Task: estimate the WC result for WTa₅ (110) in P4/mmm (slab thickness = 9.2 Å).
Answer: calculated band-gap energy 0.00 eV

Task: estimate the HSE06 result for melilite-type CuSr₂Si₂O₇.
Answer: calculated band-gap energy 3.70 eV

Task: estimate the HSE06 result for MoW (111) in Fd3̄m (slab thickness = 3.6 Å).
Answer: calculated band-gap energy 0.00 eV

Task: estimate the HSE06 result for AlIr₄ in I4/m.
Answer: calculated band-gap energy 0.00 eV

Q: What does MS-B86bl give for Ga₂ZnY₃ in P3̄m1?
A: The calculated band-gap energy is 0.00 eV.

Q: What does r²SCAN give for CuBaAs (001) in P2₁3 (slab thickness = 16.5 Å)?
A: The calculated band-gap energy is 1.00 eV.

Q: What does PBEsol give for a (111) film of Cs2ThI6 (about 14 Å thick (on the ordered crystal's own axes), with Cl for the outermost I)?
A: The calculated band-gap energy is 3.40 eV.

Task: estimate the PBEsol result for AlIn₃P₄ in R3̄m.
Answer: calculated band-gap energy 0.00 eV
Measurements on AlIn3P4 (alloy, P63mc) find a band gap of 2.05 eV (nanostructure, 300 K, cathodoluminescence).